Formula; Symmetry; System; expt.; Functional; Remark; Result
BaZnO2; Cmcm; +1% biaxial strain in the (010) plane; unstrained BaZnO2 (P3121): volume = 16.84 Å³/atom (diffraction); PET-OMAD-S (machine-learned potential); -; V/N 15.4 Å³/atom
Ti3Fe2Zn; P4/mmm; -; -; PBEsol; -; V/N 13.2 Å³/atom
CsLiCdO₂; C2/m; -; -; HSE06; doubtful: it includes the strain energy of another functional's geometry; formation energy per atom -1.30 eV/atom
AlB2N3; P3m1; at 1.5 GPa; -; AM05; -; calculated band gap 2.83 eV
SnPbAuCl7; P1; -; -; HSE06; -; calculated minimum direct band gap 2.155 eV
Mg2CdZnTe4; Amm2; -; -; PET-OMAD-S+D3(BJ) (machine-learned potential); -; "frequency of the lowest Γ-point optical mode (negative values denote imaginary frequencies) 22.52 cm-1; mean phonon thermal conductivity κph at a temperature of 300 K 3.762 W/(m K); directionally averaged lattice thermal conductivity at room temperature without isotope scattering 3.836 W/(m K)"
NiSi₂P₃; Imm2; -; -; AM05; -; density of states N(E) averaged over approximately EF ± 0.2 eV 0.242 states/eV per atom
MgCdO2; R3m; +2.4% biaxial strain in the (0001) plane; -; r²SCAN; -; "E_strain 8.172 meV per atom; average in-plane stress (tensile positive) 3.945 GPa"
Cd₂Ag₃; Immm; -4.5% uniaxial strain along [001]; -; vdW-DF3-opt1; -; density of states N(E) averaged over approximately EF ± 0.2 eV 0.281 states/eV per atom
AuInTe₄; C2/m; -3% biaxial strain in the (001) plane; -; PET-OMat-S (machine-learned potential); -; "E_strain 8.943 meV per atom; average in-plane stress (tensile positive) -1.361 GPa"
Lu₂C₃N₆; R-3c; +0.8% uniaxial strain along [1-100]; unstrained Lu2C3N6 (R-3c): highest zone-centre phonon = 2080 cm⁻¹ (infrared); PBEsol; without LO-TO splitting; highest optical phonon frequency at Γ 2244 cm-1
Pd2CuGa; P4/mmm; -; -; HSE06; -; V/N 13.9 Å³/atom
CaF₂; P4₂/mnm; -; CaF2 (Fm-3m): formation enthalpy = -1228 kJ/mol (298 K); PBEsol; -; formation energy per atom -3.90 eV/atom
Ga₂AsPS₆Se₂; P1; -; -; LDA; -; calculated band gap 1.45 eV
RbTlO₂; R-3m; -; -; PET-OMAD-S (machine-learned potential); -; bulk elastic modulus 79 GPa
Cu₃AsS₄; P-43m; -2% uniaxial strain along [110]; -; LAK; -; density of states N(E) averaged over approximately EF ± 0.2 eV 0.250 states/eV per atom
ordered Ga₀.₄Al₀.₆P; Imm2; -; -; PBEsol; -; bulk elastic modulus 86 GPa
WMo₂S₂Se₄; Cm; -; -; HSE06+D3(BJ); -; calculated band gap 1.48 eV
In2Al4AsPSb4; Cm; -; -; r²SCAN; -; "average distance from P to its 4 nearest neighbors 2.548 Å; average distance from As to its 4 nearest neighbors 2.614 Å"
ordered Al₀.₂₅Ga₀.₇₅P₀.₇₅Sb₀.₂₅; P3m1; -; -; PBEsol; -; bulk elastic modulus 73 GPa
HfAl₅; Cmmm; -; -; PET-OMat-S (machine-learned potential); without LO-TO splitting; highest optical phonon frequency at Γ 302 cm-1
CrAu4; C2/m; +1.5% biaxial strain in the (001) plane; -; PBEsol+SOC; -; magnetization M 0.00 Bohr magnetons per atom
2H-CuAlO₂; -; -1.5% uniaxial strain along [1-100]; -; HSE06; -; calculated minimum direct band gap 3.921 eV
La₂AsTe; P4/mmm; on the lattice of La2AsSe; -; LDA; -; "density of states N(E) averaged over approximately EF ± 0.2 eV 0.361 states/eV per atom; Fermi-surface average of vF 7.167 10⁵ m/s"